Computed values

CoSeCl [C2/m] was studied in r²SCAN+rVV10, where its bulk modulus equals 40 GPa.
Within r²SCAN+rVV10, TlPt2Se3 [P-3m1] is found to have a density of 9.95 g/cm³, an energy above competing phases of -63 meV/atom and a cohesive energy of 4.25 eV/atom.
Within PBEsol, rhombohedral Mg₂Ni₃Sn₂ [R3m] is found to have a volume of 15.8 Å³/atom.
rhombohedral PbSnTe₂ [R-3m] was studied in r²SCAN+rVV10, where its lattice thermal conductivity along a at 300 K by the Boltzmann equation in r2SCAN equals 1.15 W/(m K), its lattice thermal conductivity along b at 300 K by the Boltzmann equation in r2SCAN equals 1.15 W/(m K), its lattice thermal conductivity along c at 300 K by the Boltzmann equation in r2SCAN equals 1.11 W/(m K), its free path beyond which half of the heat is carried at 300 K by the Boltzmann equation in r2SCAN equals 3.0 nm, its mean lattice thermal conductivity with one isotope of each element at 300 K by the Boltzmann equation in r2SCAN equals 1.14 W/(m K) and its share of the heat-carrying phonons' scattering that is by four-phonon collisions at 300 K by the Boltzmann equation in r2SCAN equals 19.0 %. In the lab, Pb0.5Sn0.5Te (alloy, Fm-3m) shows a thermal conductivity of 0.77 W/(m K) (295 K, less the electrons' part).
Within r2SCAN, monoclinic Mg₆SSe₅ [C2/m] is found to have a density of 3.98 g/cm³, an energy above competing phases of 18 meV/atom and a cohesive energy of 3.65 eV/atom.
orthorhombic Fe₂S₅Sc₂ [Cmc2₁] was studied in r2SCAN, where its density equals 3.90 g/cm³, its energy above competing phases equals 188 meV/atom and its cohesive energy equals 4.85 eV/atom.
Within PBEsol, with the gap widened to HSE06's, orthorhombic O₄Rb₅Tb [Pmmn] (remark: 4f levels left out) is found to have an electronic permittivity with the gap widened to HSE06's of 2.8 and a static permittivity with the gap widened to HSE06's of 7.9.
Within r²SCAN+rVV10, CdGa4As4S [Cm] is found to have a shear modulus of 39 GPa and a Young's modulus of 100 GPa.
monoclinic Cu₂In₂MgS₅ [C2] was studied in HSE06, where its computed least direct gap equals 1.56 eV, its density equals 4.12 g/cm³ and its energy above competing phases equals 22 meV/atom.
The (101) surface of Ag2Se [P212121] was studied in r2SCAN, where its surface energy equals 0.35 J/m2.
orthorhombic O₂Sn [Pbcn] (temperature: 300) was studied in Boltzmann equation in PET-OMat, on a structure that the potential relaxed and DFT didn't, where its share of the lattice thermal conductivity that is tunnelling between modes at 300 K by the Boltzmann equation in a learned potential equals 1.28 %, its share of the heat-carrying phonons' scattering that is by four-phonon collisions at 300 K by the Boltzmann equation in a learned potential equals 3.1 %, its free path beyond which half of the heat is carried at 300 K by the Boltzmann equation in a learned potential equals 81.3 nm, its lattice thermal conductivity along a at 300 K by the Boltzmann equation in a learned potential equals 21.62 W/(m K), its lattice thermal conductivity along b at 300 K by the Boltzmann equation in a learned potential equals 19.14 W/(m K) and its lattice thermal conductivity along c at 300 K by the Boltzmann equation in a learned potential equals 24.08 W/(m K). When O2Sn (P42/mnm) is measured, the thermal conductivity is 98 W/(m K) (along c, 300 K). When O2Sn (rutile, P42/mnm) is measured, the thermal conductivity is 55 W/(m K) (in the basal plane).
Sr2Zr7O16 [R-3] (temperature: 300, grain: 20, mass of: Sr, mass: 40.1) was studied in Boltzmann equation in the hybrid HSE06, with Sr's mass set to 40.1, where its share of the lattice thermal conductivity that is tunnelling between modes at 300 K by the Boltzmann equation in HSE06, with one element's mass changed equals 12.89 %, its share of the heat-carrying phonons' scattering that is by four-phonon collisions at 300 K by the Boltzmann equation in HSE06, with one element's mass changed equals 3.8 %, its free path beyond which half of the heat is carried at 300 K by the Boltzmann equation in HSE06, with one element's mass changed equals 34.4 nm, its lattice thermal conductivity along a at 300 K by the Boltzmann equation in HSE06, with one element's mass changed equals 5.66 W/(m K), its lattice thermal conductivity along b at 300 K by the Boltzmann equation in HSE06, with one element's mass changed equals 5.66 W/(m K) and its lattice thermal conductivity along c at 300 K by the Boltzmann equation in HSE06, with one element's mass changed equals 6.32 W/(m K).
Na2Au2Sn [C2/c] was studied in r2SCAN, where its volume equals 23.5 Å³/atom.
Within r2SCAN, the (001) surface of Zr2Si [I4/mcm] is found to have a work function of 4.22 eV.
Within BSE on r²SCAN, nitratine (NNaO₃) is found to have a linear dichroism of the N K edge of 21.67 Mb and a depth of the N K edge's first peak under the conduction band by the Bethe-Salpeter equation of 7.0 eV.
Within Boltzmann equation in r²SCAN, orthorhombic Mg₃N₄W [Pmn2₁] is found to have a share of the lattice thermal conductivity that is tunnelling between modes at 300 K by the Boltzmann equation in r2SCAN of 1.00 %, a ratio of the best direction's lattice thermal conductivity to the worst's at 300 K by the Boltzmann equation in r2SCAN of 1.32, a lattice thermal conductivity in its worst direction at 300 K by the Boltzmann equation in r2SCAN of 31.64 W/(m K), a mean width of the phonons, as a share of their frequency, at 300 K by the Boltzmann equation in r2SCAN of 0.70 %, a mean lattice thermal conductivity at 300 K by the Boltzmann equation in r2SCAN of 37.38 W/(m K) and a mean lattice thermal conductivity in r2SCAN at 300 K in grains of 20 nm of 7 W/(m K).
Within r²SCAN+U, monoclinic CrLaO₆Sb [Cc] is found to have a shear modulus of 56 GPa and a Young's modulus of 148 GPa.
Within Slack's formula on r²SCAN's elastic constants, hexagonal InO₃Sc [P6₃cm] is found to have a lattice thermal conductivity at 300 K by Slack's formula of 1.9 W/(m K).
Within r2SCAN, monoclinic BiO₇Sr₄ [P2₁] is found to have a density of 5.75 g/cm³, an energy above competing phases of 52 meV/atom and a cohesive energy of 4.78 eV/atom.
triclinic Bi₁₄MoO₂₄ [P1] (gap: HSE06, wavelength: 589, thickness: 500) was studied in r2SCAN, where its computed Kane energy of the transition across the least direct gap equals 0.03 eV.
Within r2SCAN, alpha-B [R-3m] is found to have a computed band gap of 1.61 eV. In experiments on B (β (rhombohedral), R-3m), the band gap is 1.6 eV.
Zn3BeSe4 [R3m] was studied in HSE06, where its computed least direct gap equals 2.83 eV.
Within Meep, on r²SCAN+U with the gap of HSE06, rhombohedral CaMnO₃ [R-3] is found to have a wire-grid extinction ratio at 193 nm of 35.5 dB and a wire-grid transmittance at 193 nm of 29 %.
Within PBEsol, a (105)-oriented surface of α-BMo is found to have a work function of 5.04 eV.